Simulation summary

Crystal, Symmetry, System, Functional, Remark, Result, expt.
rhombohedral TiSSe, R3m, "sheet, 1 layer", PBE+D3(BJ), -, electron affinity 5.69 eV, -
orthorhombic Pt₃Ni₃Al₂, Pmmm, "Fe substituting for Al (next to 8 Ni and 4 Pt), under +2.4% of biaxial strain in the (001) plane, 12.5% Fe", GGA-PBE, -, density of states within about 0.4 eV of the Fermi level 0.752 states/eV per atom; spin polarisation near the Fermi level -30.92 %; net spin moment of the cell 9.606 μB; largest spin moment on one atom 3.081 μB, -
monoclinic TiVSi₄ (001), P2/c, 8.1 Å film, GGA-PBE, -, mean distance to the nearest neighbour 2.465 Å; distance between the film's outermost nuclei 7.156 Å; shortest distance between two atoms 2.403 Å, -
trigonal PdNiBi₂, P-3m1, -, MACE-MPA-0 (machine-learned potential), without LO-TO splitting, highest zone-center phonon frequency 161 cm⁻¹, -
monoclinic SbTaSe₄, Cm, "sheet, 2 layers", PBE+D3(BJ), -, cleavage energy 0.46 J/m², -
3R-MoSe₂, -, "sheet, 5 layers", optB88-vdW, -, calculated band gap 0.95 eV, "MoSe2 (R3m): optical gap 1.54 eV (nanostructure, 1 layer, photoluminescence)"
CdAs2, I4122, -, GGA-PBEsol, -, lattice constant a 7.950 Å; lattice constant c 4.665 Å; density 5.908 g/cm³; mean distance to the nearest neighbour 2.528 Å; mean distance from Cd to its 4 nearest neighbours 2.689 Å, "a = 7.954, c = 4.678 Å, density 5.86 g/cm³ (293 K)"
rhombohedral Ga₂NP, R3m, "neutral Ga vacancy defect (next to 3 N and 1 P), 28-atom cell, from the pure elements", PET-MAD-S 1.6 (machine-learned potential), -, formation energy 3.89 eV, -
orthorhombic ordered Sn₀.₅Si₀.₅O₂, P2₁2₁2, -, LDA, doubtful: it includes the strain energy of another functional's geometry, formation energy -2.40 eV per atom, -
monoclinic AgAl₃, C2/m, -, GGA-PBE, -, shortest distance between two atoms 2.819 Å, -
NZP-type CaTi₄P₆O₂₄, -, "neutral Ti vacancy defect (site 1 of 2), 35-atom cell", GGA-PBE, -, net spin moment of the cell 4 μB; largest spin moment on one atom 0.344 μB, -
orthorhombic GaCl₂ (001), Pnna, 4.7 Å film, GGA-PBEsol, -, surface energy 0.03 J/m², -
Ti2GeSiO8, C2, -, rigid-ion Morse (force field), doubtful, shear modulus (Hill average) 31.04 GPa; Young's modulus (Hill average) 84.80 GPa; highest zone-centre vibration of the computed cell 1050 cm⁻¹; Poisson's ratio (Hill average) 0.366; longitudinal speed of sound in a polycrystal 8.292 km/s; transverse speed of sound in a polycrystal 3.811 km/s, -
rhombohedral PtFe (10-10), R-3m, 6.3 Å film, MEAM (force field), -, surface energy 2.52 J/m², -
AgCl, -, "(001) film, about 11 Å thick, with K for the outermost Ag", GGA-PBEsol, doubtful, mean distance to the nearest neighbour 2.728 Å; height between the outermost atoms 8.809 Å, -
HfZrO4, P21/m, "(010) surface, 5.4 Å film", GGA-PBEsol, -, ionization potential 5.18 eV, -
rhombohedral Cd₂SnSiO₆, R3, -, MACE-MPA-0 (machine-learned potential), -, shear modulus (Hill average) 58.42 GPa; Young's modulus (Hill average) 156.4 GPa; highest zone-centre vibration of the computed cell 687.1 cm⁻¹; energy of mixing from CdSnO3 and CdSiO3 in the R32 structure -11.83 meV/atom; Poisson's ratio (Hill average) 0.339; longitudinal speed of sound in a polycrystal 6.039 km/s, -
triclinic Ga₄Te₃SSe₂, P1, -, MACE-MPA-0 (machine-learned potential), -, shear modulus (Hill average) 17.10 GPa; Young's modulus (Hill average) 42.25 GPa; highest zone-centre vibration of the computed cell 283.5 cm⁻¹; energy of mixing from Ga2S2Se and Ga2Te2Se in the Cc structure 15.91 meV/atom; Poisson's ratio (Hill average) 0.235; longitudinal speed of sound in a polycrystal 3.204 km/s, -
chalcopyrite MgSnAs₂, -, "Ga substituting for Mg, 25% Ga", GGA-PBE, -, lattice constant a 6.139 Å; lattice constant c 12.12 Å; mean distance from the doped site to its 4 nearest neighbours 2.527 Å; change in volume per atom -0.097 %, -
Sn14GeC, F-43m, -, GGA-PBE, -, density of states within about 0.4 eV of the Fermi level 0.268 states/eV per atom; energy of mixing from Sn7Ge and Sn7C in the P-43m structure 12.04 meV/atom; shear modulus (Hill average) 18.32 GPa; Young's modulus (Hill average) 47.73 GPa; highest zone-centre vibration of the computed cell 367.3 cm⁻¹, -
cubic LiAg₂Cd (110), Fm-3m, 9.1 Å film, GGA-PBE, doubtful, density of states within about 0.2 eV of the Fermi level 0.413 states/eV per atom, -
orthorhombic MnVO₄, Cmmm, -, GGA-PBEsol, -, volume 9.3 Å³ per atom, -
trigonal SnSi₅C₆, P3m1, -, PET-MAD-S 1.6 (machine-learned potential), -, shear modulus (Hill average) 151.8 GPa; Young's modulus (Hill average) 362.2 GPa; elastic constant C11 419.4 GPa; elastic constant C12 107.6 GPa; elastic constant C13 59.14 GPa; elastic constant C33 480.1 GPa, -
monoclinic BiTaS₂Se₂, Cm, "sheet, 1 layer", PBE+D3(BJ), -, calculated band gap 0.00 eV, -
rhombohedral In₂Ga₂AlP₅, R3m, -, SevenNet-l3i5 (machine-learned potential), -, lowest optical phonon at the zone centre (negative if imaginary) 45.09 cm⁻¹, -
orthorhombic PtNiSi₂ (100), Pmn2₁, 5.3 Å film, GGA-PBEsol, -, density of states within about 0.2 eV of the Fermi level 0.466 states/eV per atom, -
hexagonal CdS (11-20), P6₃/mmc, 11.5 Å film, r²SCAN+D3(BJ), -, ionization potential 6.44 eV, CdS (P63mc): ionisation energy 7.26 eV (photoemission)
rhombohedral CoAl (11-20), R-3m, 9.4 Å film, MACE-MPA-0 (machine-learned potential), -, surface energy 1.85 J/m², -
monoclinic In₄AlGaP₃As₃, Cm, -, PET-OMat-S (machine-learned potential), -, shear modulus (Hill average) 30.95 GPa; Young's modulus (Hill average) 78.69 GPa; highest zone-centre vibration of the computed cell 346.5 cm⁻¹; energy of mixing from In4Ga2P3As3 and In4Al2P3As3 in the Cm structure 0.375 meV/atom; Poisson's ratio (Hill average) 0.271; Vickers hardness (empirical estimate) 4.674 GPa, -
orthorhombic Na₂Mg₂SbAs, Pmma, "Ge substituting for Sb, 1 in 4", PET-OMat-S (machine-learned potential), -, substitution energy 1.27 eV, -
stishovite (SiO₂), -, "(001) surface plane, 16.2 Å film", PBE+D3(BJ), -, calculated smallest direct gap 2.420 eV, "bulk SiO2 (P42/mnm): optical gap 8.75 eV (single crystal, 290 K, optical absorption threshold)"
orthorhombic Hf₃SnO₈, Immm, -, PBE0@PBE, -, calculated widest gap near the Fermi level 5.319 eV; calculated gap between filled and empty levels 5.319 eV, -